Calculated properties

We ran r²SCAN+rVV10 on Na2Mg2Hf6Tc5 (I4/mmm) and found that its volume is 20.3 Å³ per atom.

When Au2K2Te4Zr (C2/m) is calculated with r²SCAN+rVV10, the volume is 29.3 Å³ per atom.

Experimentally, BrCuO2Sr2 (R-3m) has a volume of 22.21 Å³/atom (diffraction). We ran DFT-r2SCAN on BrCuO2Sr2 (R-3m) and found that its volume is 22.3 Å³ per atom.

We ran DFT-r2SCAN on AcCoSb2 (P4/nmm) and found that its volume is 26.5 Å³ per atom.

As measured, NpPd3 (Pm-3m) has a volume of 17.17 Å³/atom (diffraction). When cubic NpPd3 is calculated with DFT-r2SCAN, the volume is 17.7 Å³ per atom.

We ran rev-vdW-DF2 on BCl2Zr2 (R-3m) and found that its volume is 19.1 Å³ per atom.

When RbCdCl3 (Pnma) is measured, the volume is 26.90 Å³/atom (diffraction). We ran r²SCAN+rVV10 on RbCdCl3 (rubidium cadmium chloride) (Pnma) and found that its volume is 26.6 Å³ per atom.

When Hf2Pb2B (P-3m1) is calculated with DFT-r2SCAN, the volume is 23.0 Å³ per atom.

We ran r²SCAN+rVV10 on Hf4Li2Tc3 (I4/mmm) and found that its volume is 18.4 Å³ per atom.

We ran DFT-r2SCAN on double perovskite Ba2NbO6Sc and found that its volume is 14.0 Å³ per atom.

When As2BaMo2 (P-3m1) is calculated with DFT-r2SCAN, the volume is 23.4 Å³ per atom.

We ran DFT-PBE on GeLaRu (P4/nmm) and found that its volume is 22.4 Å³ per atom.